Simulation summary

Sr4GeSe5 (space group I4) by HSE06 → V/N 30 Å³ per atom
B₄AsP₃ (space group P4̄3m) by AM05 → V/N 12 Å³ per atom
Sn2Ge2SSe3 (space group R3m), +1.5% uniaxial strain along [11-20] by HSE06 → V/N 25 Å³ per atom
TiAl3-type Pd₃In (space group I4/mmm) by r2SCAN → V/N 16 Å³ per atom
B₄N₂PAs (space group R3m) by SevenNet-l3i5 (machine-learned potential) (remark: doubtful: it relaxed to a cell whose proportions differ from the given one's by over 8%) → V/N 9 Å³ per atom
Ti₂N (dititanium nitride) (space group Cmcm) by LDA → V/N 12 Å³ per atom [experiment: Ti2N (I41/amd): volume = 12.58 Å³/atom (diffraction)]
K₂TaRuO₆ (space group Fm3̄m) by PBEsol (remark: doubtful) → V/N 12 Å³ per atom
Cu₂As (space group Fm3̄m) by PBEsol → V/N 15 Å³ per atom [experiment: Cu2As (P4/nmm): volume = 14.21 Å³/atom (diffraction)]
VMoWS₄ (space group Cm) by HSE06 (remark: not the ground state) → V/N 17 Å³ per atom
La₂NSeF (space group C2/m) by AM05 → V/N 22 Å³ per atom
Pt3Au6Zn2Hg (space group Cmm2) by r2SCAN+D3(BJ) → V/N 16 Å³ per atom
XeCl₂ (xenon dichloride) (space group I4/mmm) by HSE06+D3 → V/N 51 Å³ per atom
RuW₃CN₃ (space group P6̄m2) by BEEF-vdW → V/N 10 Å³ per atom
TiSnS2Se2 (space group Pm), at 2 GPa by r2SCAN+D3(BJ) → V/N 22 Å³ per atom
monoclinic AgCNS by LDA (remark: doubtful: it relaxed to a cell whose proportions differ from the given one's by over 8%) → V/N 16 Å³ per atom [experiment: volume = 17.71 Å³/atom (diffraction)]
Sr2SCl2 (space group P-3m1) by vdW-DF3-opt2 → V/N 28 Å³ per atom